## ordered Ba₀.₅Sr₁.₅Mg (space group P4mm)
r²SCAN results
C11: 26.3 GPa
C12: 8.1 GPa
C13: 11.7 GPa
C33: 22.2 GPa
C44: 12.8 GPa
C66: 14.0 GPa

## HfTa₃C₄ (space group Pm3̄m)
r²SCAN results
R at λ = 450 nm: 26 %
R at λ = 550 nm: 40 %
R at λ = 633 nm: 61 %
R at λ = 650 nm: 64 %

## Sr5Mg2In (space group Pbam)
r²SCAN results
mean atomic volume: 40 Å^3/atom

## La₂Ni₃PdGe₄ (space group P4̄m2)
r²SCAN results
E_f: -0.7 eV per atom

## Cs₃Zn(NO₃)I₄ (space group Pnma)
r2SCAN+rVV10 results
mean atomic volume: 34 Å^3/atom
lab value: volume 34.93 Å³/atom (diffraction)

## Hf₂RhIrAs₂ (space group Pm)
r²SCAN results
energy separation between the two highest valence bands: 0.00 eV

## C4H6MnO5 (space group Pna21)
HSE results
theoretical bandgap: 4.9 eV

## Pb₂GeBr₆ (space group P3̄1m)
r2SCAN+rVV10 results
mean atomic volume: 33 Å^3/atom

## Hf2AgAu (space group P4mm)
r²SCAN results
remark: metallic, and in good metals electrons carry most of the heat
Pugh's ratio B/G: 2.28
longitudinal sound velocity: 3.95 km/s
transverse wave speed c_T: 2.08 km/s
mean acoustic wave velocity: 2.32 km/s
Debye temperature: 258 K
minimum lattice contribution to the thermal conductivity: 0.63 W/(m·K)

## CuAmOSe (space group P4/nmm)
r²SCAN results
Cu atomic magnetic moment μ(Cu): -0.04 μ_B
Am atomic magnetic moment μ(Am): 5.46 μ_B
O atomic magnetic moment μ(O): -0.07 μ_B
Se atomic magnetic moment μ(Se): -0.04 μ_B

## NiGe₂ (space group Fm3̄m)
r²SCAN results
N_3d(E_F) of Ni in states/(eV·Ni atom): 0.39
N_4s(E_F) of Ge in states/(eV·Ge atom): 0.094
N_4p(E_F) of Ge in states/(eV·Ge atom): 0.19

## Sc₆Sb₅Te (space group C2/m)
r2SCAN+rVV10 results
optical absorption per unit volume of a small spherical particle in water between 400 and 700 nm: 12 μm²/μm³
optical absorption per unit volume of a small spherical particle in water between 700 and 1350 nm: 5.2 μm²/μm³

## CaMnF₅ (space group C2/c)
r2SCAN+U results
electron mass parallel to the b-axis: 2.7 m_0
m_e* at 12° from a: 42 m_0

## Rb2N3 (space group Fdd2)
r2SCAN+rVV10 results
N–N nearest-neighbor distance: 1.18 Å
first-neighbor distance r(Rb–N): 2.96 Å

## C₁₇H₁₇NO₅ (space group P1̄)
r2SCAN+rVV10 results
m_e* at 5° from a: 2.9 m_0
electron effective mass m_e* (9° off the b-axis): 6.2 m_0

## Pd₁₂Bi₃Te (space group P4/mmm)
r²SCAN results
mean atomic volume: 17 Å^3/atom